Experimentally, ReCaBa2O6 (Fm-3m) at ambient pressure has a volume of 14.66 Å³/atom (diffraction). ReCaBa<sub>2</sub>O<sub>6</sub> [Fm-3m] (at a pressure of 3 GPa) was studied in MACE-MPA-0 (machine-learned potential), where its atomic volume equals 14.9 Å³ per atom.
Within PBEsol, InGa2N2Sb [Imm2] is found to have an atomic volume of 17.0 Å³ per atom.
Pb2BiTaO6 [P4/mmm] was studied in RPBE, where its atomic volume equals 16.4 Å³ per atom.
Within PBEsol, a sheet of Ga<sub>2</sub>In<sub>2</sub>SSe<sub>3</sub> (biaxially strained in plane by +4.8%) is found to have a theoretical energy gap of 0.79 eV.